Simulation summary

* VCoAs2O6 [P4122]: r2SCAN+U average volume per atom 16.8 Å³/atom
* GaLi7Si2 [R3m]: r2SCAN average volume per atom 14.7 Å³/atom
* BiBa3N [P63/mmc]: r2SCAN average volume per atom 34.4 Å³/atom
* NaClO4 [C2221]: PBE average volume per atom 15.4 Å³/atom [observed: NaClO4 (Cmcm): volume 13.58 Å³/atom (diffraction)]
* Hf3Lu4O12 [P-1]: r2SCANh average volume per atom 12.6 Å³/atom
* tetragonal BiOCl [P4/nmm]: optB86b-vdW average volume per atom 18.8 Å³/atom [observed: volume 18.59 Å³/atom (diffraction)]
* W2O3Cl4 [C2/m]: r2SCAN+rVV10 average volume per atom 19.9 Å³/atom
* InRbH2 [Pmma]: r2SCAN average volume per atom 22.8 Å³/atom
* double perovskite MoMnSr2O6 [P21/c]: r2SCAN average volume per atom 12.7 Å³/atom [observed: volume 12.81 Å³/atom (diffraction)]
* Ti2CoSr2O7 [Cmcm]: r2SCAN+U average volume per atom 13.2 Å³/atom
* Pb3Cs4P4S15 [P1]: r2SCAN average volume per atom 30.5 Å³/atom
* MnCuP [P4/nmm]: HSE06+D3 average volume per atom 13.5 Å³/atom
* Ir2Mg3Sr [P6/mmm]: r2SCAN average volume per atom 20.7 Å³/atom
* AlAuSc [P-62c]: r2SCAN average volume per atom 18.4 Å³/atom
* NaB2PO6 [P21]: r2SCAN average volume per atom 9.7 Å³/atom
* AcLu2LaTe6 [Amm2]: r2SCAN average volume per atom 33.8 Å³/atom
* NaMgF3 [Pm-3m]: r2SCAN average volume per atom 11.8 Å³/atom [observed: NaMgF3 (Pnma): volume 11.27 Å³/atom (275 K, diffraction)]
* La2MgCrO6 [P-1]: r2SCAN average volume per atom 11.8 Å³/atom
* Mn3Ni2Li3O8 [R-3]: r2SCAN+rVV10 average volume per atom 8.9 Å³/atom
* ReRb2Br6 [P-3m1]: r2SCAN+rVV10 average volume per atom 31.4 Å³/atom
* Ni6SiAs2 [P-62m]: PBE average volume per atom 12.2 Å³/atom
* CeRhPt [Imma]: r2SCAN average volume per atom 18.7 Å³/atom
* TaKBr3Cl3 [R3m]: HSEsol average volume per atom 33.5 Å³/atom
* Ca5Sb3 [P63/mcm]: r2SCAN+rVV10 average volume per atom 30.5 Å³/atom [observed: volume 31.02 Å³/atom (diffraction)]
* La2TlRb3O4 [R-3m], no spin: r2SCAN average volume per atom 23.6 Å³/atom
* IrNiMg2O6 [R3]: r2SCAN+U average volume per atom 10.2 Å³/atom
* LiHSe [P61]: PBE average volume per atom 23.3 Å³/atom
* Rb2MoO4 [Fddd]: r2SCAN average volume per atom 21.8 Å³/atom [observed: Rb2MoO4 (C2/m): volume 20.24 Å³/atom (diffraction)]
* Hf4LuLa3O14 [R-3m]: r2SCANh average volume per atom 13.8 Å³/atom
* Mg4Ni2PtO8 [Pmmm]: r2SCAN+U average volume per atom 10.1 Å³/atom
* BeBF5 [P212121]: r2SCAN average volume per atom 11.5 Å³/atom
* C14 Laves phase Zn2Mg: r2SCAN average volume per atom 16.0 Å³/atom [observed: volume 16.23 Å³/atom (diffraction)]